How well do first-principles methods describe SrSnP (P4/nmm)?

### Lattice constant a
| source | value | notes |
|---|---|---|
| DFT-PBEsol | 4.323 Å | calculated |
| DFT-r2SCAN | 4.38 Å | calculated |
| experiment | 4.345 Å | NbCrN type |

### Electron-phonon coupling
| source | value | notes |
|---|---|---|
| DFT-PBEsol | 0.481 | calculated |
| PBEsol+SOC | 0.46 | calculated |
| linear response in PBEsol | 0.48 | calculated |
| DFT-r2SCAN | 0.59 | calculated |
| linear response in r²SCAN | 0.59 | calculated |
| experiment | 0.55 | tetragonal CaGaN type, single crystal, by McMillan's formula, heat capacity with inverted McMillan formula |

### Lattice constant c
| source | value | notes |
|---|---|---|
| DFT-PBEsol | 8.891 Å | calculated |
| DFT-r2SCAN | 8.983 Å | calculated |
| experiment | 8.942 Å | NbCrN type |